Calculated properties

## orthorhombic InB3Sb2As2 (Amm2), -1.5% biaxial strain in the (001) plane
DFT-HSE06 results
V/N: 18.8 A^3/atom

## tetragonal YScV2O8 (I-4), -1.5% biaxial strain in the (001) plane
PET-MAD-S 1.6 (machine-learned potential) results
V/N: 11.0 A^3/atom

## triclinic Pb2AuI7 (P-1)
MACE-MPA-0+D3(BJ) (machine-learned potential) results
V/N: 38.9 A^3/atom

## orthorhombic HgTe (mercury(II) telluride) (C222)
PET-OMat-S (machine-learned potential) results
V/N: 32.8 A^3/atom
experimental value: HgTe (F-43m): volume 34.01 Å³/atom (diffraction)